Computed values

BaPd$_{2}$Ga intermetallic in Pmmn | hybrid DFT (HSE06) | theoretical bandgap 0.00 eV
scandium titanium antimonide (ScTi$_{2}$Sb) in Cmcm, (110) face, 7.8 Å film | SCAN+rVV10 (remark: doubtful: it includes the strain energy of another functional's geometry) | surface energy per unit area 2.08 J/m2
Mg$_{2}$Y$_{3}$Sc intermetallic in P4/mmm, (101) face, 13.9 Å film | r2SCAN+SOC | theoretical bandgap 0.00 eV
MgZrRhZn intermetallic in F$\bar{4}$3m, (110) face, 6.8 Å film | DFT-PBEsol | work function φ 3.98 eV
antimony(III) telluride (Sb$_{2}$Te$_{3}$) in C2/m | PBEsol+D3 | V/N 30.4 Å^3/atom; vs observed: Sb2Te3 (R-3m): volume = 31.24 Å³/atom (diffraction)
rhombohedral NiLaO$_{3}$, Li-on-Ni substitution, 1 in 8 | DFT-PBEsol | DOS within ~0.4 eV of E$_{F}$ 0.381 states/eV per atom | spin polarisation in the vicinity of the Fermi level -2.32 % | M$_{tot}$ per cell 0.482 μB | largest atomic spin magnetic moment 0.154 μB
silver zinc bromide (Ag$_{2}$ZnBr$_{4}$) in P$\bar{4}$2m | DFT (r2SCAN) | formation energy from the elements -0.79 eV atom⁻¹
Sc$_{4}$ZrPd$_{5}$ intermetallic in P4/mmm, (110) face, 9.1 Å film | BLYP | theoretical bandgap 0.00 eV
indium manganese titanium sulfide (InMnTiS$_{3}$) in Cmcm, neutral Mn on the Ti site, 36-atom cell | DFT (LDA) (remark: not the ground state) | DOS within ~0.4 eV of E$_{F}$ 0.477 states/eV per atom | spin polarisation in the vicinity of the Fermi level -34.43 % | M$_{tot}$ per cell 28.62 μB | largest atomic spin magnetic moment 4.436 μB
titanium vanadium carbide (Ti$_{5}$VC$_{3}$) in Cmmm, neutral vanadium vacancy, 36-atom cell | vdW-DF2 | DOS within ~0.4 eV of E$_{F}$ 0.812 states/eV per atom
IrCs$_{2}$FCl$_{5}$ in I4mm, (100) face, 10.7 Å film | r2SCAN+D3(BJ) (remark: doubtful: the smearing may have much effect on the result) | EA 6.03 eV
CoCu$_{7}$ intermetallic in P2$_{1}$/m | DFT-PBEsol (remark: without LO-TO splitting) | highest Γ-point phonon frequency 275 cm^-1